Q: What does HSE06 give for CaGeO3 in I4/mcm, #140?
A: The average volume per atom is 10 Å³ per atom.
Experimentally, CaGeO3 (Pnma) has a volume of 10.32 Å³/atom (diffraction).

Q: What does r2SCAN give for a neutral Hf-on-Zn antisite in Hf4Ir3Zn in I4/mmm (32-atom cell, from the pure elements)?
A: The formation enthalpy is 1.2 eV.

Task: estimate the r2SCAN result for the (110) surface of TiW3 in Fm-3m (4.4 Å film).
Answer: work function 4.7 eV

Task: estimate the MS-PBEl result for an atomically thin sheet of VTaCSe2 in P3m1, #156 (1 monolayer).
Answer: density of electronic states g(E) within roughly 0.2 eV on either side of the Fermi level 0.211 states/eV per atom

Task: estimate the r2SCAN+D3(BJ) result for an atomically thin sheet of ordered In0.5Ga0.5Te in P3m1, #156 (1 monolayer) (remark: doubtful).
Answer: CBM depth below vacuum 3.8 eV

Task: estimate the r2SCAN result for a sheet of SnZnTe2.
Answer: calculated largest eigenvalue gap in the neighborhood of the Fermi level 1.247 eV and calculated E_gap (HOMO-LUMO) 1.247 eV

Q: What does PBEsol give for Ti2OsRu3Si2 (titanium osmium ruthenium silicide) in Pn-3m, #224?
A: The formation energy is -0.9 eV atom⁻¹.

Q: What does HSE06 give for an O_{N} center in Hf4CN in I41md, #109 (sublattice concentration 1/6) (remark: doubtful: it includes the strain energy of another functional's geometry)?
A: The substitutional energy is -1.4 eV.

Task: estimate the HSE06 result for a Nb_{Ge} center in Ga2GeO5 in Pnnm, #58 (sublattice concentration 1/4).
Answer: calculated largest eigenvalue gap in the neighborhood of the Fermi level 3.741 eV, calculated E_gap (HOMO-LUMO) 0.680 eV and total spin magnetic moment of the cell 1 Bohr magnetons

Q: What does HSE06 give for the (100) surface plane of Fe4Pt2Pd3 intermetallic in C2/m, #12 (12.0 Å thick film)?
A: The calculated electronic band gap is 0.0 eV.

Task: estimate the r2SCAN result for the (100) surface plane of BaRuP (barium ruthenium phosphide) in P4/nmm, #129 (8.1 Å thick film).
Answer: E_surf 1.0 J/m2

Q: What does r2SCAN+D3(BJ) give for the (11-20) surface of Cd2HgSe2Te in P3m1 (6.6 Å film)?
A: The CBM depth below vacuum is 4.0 eV.

Q: What does r2SCAN give for CaRuRhC2 (calcium ruthenium rhodium carbide) in I-4m2, #119?
A: The a-axis lattice constant is 3.721 Å, the lattice parameter c is 10.14 Å, the ρ is 6.341 g/cm3, the mean nearest-neighbour (NN) spacing is 2.274 Å and the closest atom–atom distance is 2.069 Å.

Task: estimate the r2SCAN result for a Zn_{i}^0 center in MgZn5S5Se in R3m, #160 (36-atom supercell, elemental reference states).
Answer: formation enthalpy 2.8 eV

Q: What does HSE06 give for the (001) surface of Ra2ZrO4 in I4/mmm (13.8 Å film)?
A: The calculated electronic band gap is 3.5 eV.

Q: What does HSE06 give for Cd substituting for Au in Sr2AuGe3 in Fmmm (1 in 4)?
A: The density of electronic states g(E) within roughly 0.4 eV on either side of the Fermi level is 0.206 states/eV per atom.